* Sn₃SeTe₂ (space group P3̄m1): PBEsol density 6.492 g/cm³, average nearest-neighbor distance 3.065 Å, cell parameter a 4.374 Å, unit-cell parameter c 10.66 Å, mean Sn-site bond distance (CN = 6) 3.089 Å
* MgZn3Se2Te2 (space group Pm): r2SCAN mean Mg-site bond distance (CN = 4) 2.699 Å
* α-cristobalite SiO₂ (space group P4₁2₁2), (001) plane strained biaxially by -1.2%: Vashishta (force field) mean atomic volume 13.3 Å^3/atom; vs experimental value: unstrained SiO2 (P41212): volume = 14.35 Å³/atom (diffraction)
* CaCr2PAs (space group I4mm): PBEsol mean atomic volume 16.0 Å^3/atom